{"compound": "LaMn2Ge2", "space_group": "No. 139", "experiment": "ordered moment = 3 μB (for Mn, 2 K, neutron diffraction), saturation moment per atom = 0.62 μB (single crystal, 0 K, magnetization)", "method": "r2SCAN meta-GGA", "maximum atomic magnetic moment μ_max [μ_B]": 3.72, "magnetisation μ_0M [T]": 0.00, "unsigned degree of spin polarisation at E_F [%]": 0.00, "FM stabilisation energy against the most favourable competing order [meV per magnetic atom]": -113}
{"compound": "Hf4CO", "space_group": "No. 14", "method": "r2SCAN meta-GGA", "mean atomic volume [Å^3/atom]": 16}
{"compound": "kesterite Cu2ZnSnSe4", "space_group": "I-4", "method": "r2SCAN, harmonic", "single-axis r.m.s. atomic displacement √⟨u²⟩ of Sn at T = 298 K (r2SCAN meta-GGA) [angstrom]": 0.0983}
{"compound": "D019 Ti3In", "method": "r2SCAN+rVV10", "net spin moment [Bohr magnetons per atom]": 0.0}
{"compound": "(021)-oriented BaRh2Si9 surface", "space_group": "No. 15", "method": "r2SCAN meta-GGA", "specific surface energy [J m-2]": 1.2}
{"compound": "MgAg3Al", "space_group": "No. 14", "method": "r2SCAN meta-GGA", "formation energy per atom [eV atom⁻¹]": -0.1}
{"compound": "ZnAl10O16", "space_group": "No. 160", "method": "HSE06 hybrid DFT", "κ_L along a at 300 K (HSE06, BTE) [W m-1 K-1]": 21.64, "κ_lat along the b axis at 300 K from the phonon Boltzmann equation in HSE06 [W m-1 K-1]": 21.64, "κ_L,c (300 K, BTE, HSE06) [W m-1 K-1]": 21.49, "phonon mean free path at 50% cumulative lattice thermal conductivity at 300 K (BTE, HSE06) [nm]": 107.2, "average isotopically pure lattice thermal conductivity at 300 K (BTE, HSE06) [W m-1 K-1]": 22.14, "four-phonon scattering fraction for heat-carrying phonons at 300 K (BTE, HSE06) [%]": 2.3}
{"compound": "R-phase BiFeO3", "method": "derived from displacements and Berry phases for the dielectric response (r2SCAN+U)", "lowest polar transverse optical phonon frequency ω_TO [1/cm]": 80}
{"compound": "TmMn6Ge6", "space_group": "No. 191", "method": "r2SCAN+DMFT at 600 K with a fixed double counting", "sensitivity of the electrical resistivity to a factor-of-ten decrease in the assumed scattering rate [%]": 5, "S²σ (paramagnetic, DMFT, T = 600 K) [μW/(cm K²)]": 0.1, "electronic thermal conductivity κ_e in the paramagnetic state at 600 K from DMFT [W m-1 K-1]": 7.9}
{"compound": "Gd2S3-type Sc2O3", "space_group": "No. 62", "experiment": "Sc2O3 (Ia-3): band gap = 5.7 eV", "method": "HSE06 hybrid DFT", "calculated direct band gap [eV]": 3.97}
{"compound": "Sc11Mg9Rh4", "space_group": "Cmmm", "method": "r2SCAN meta-GGA", "bulk modulus [GPa]": 63}
{"compound": "(201)-oriented Sc2Hf3N4 surface", "space_group": "No. 12", "method": "r2SCAN meta-GGA", "specific surface energy [J m-2]": 1.9}